Computed values

Task: estimate the HSE06 result for Ga3O4 in Fd-3m, #227.
Answer: calculated band gap E_g 0.00 eV

Q: What does GW (G0W0 from LDA) give for SrTiO3 in P4mm (at 10 GPa)?
A: The calculated band gap E_g is 3.53 eV.
Experiment gives SrTiO3 (Pm-3m) at ambient pressure a band gap of 3.22 eV (ellipsometry).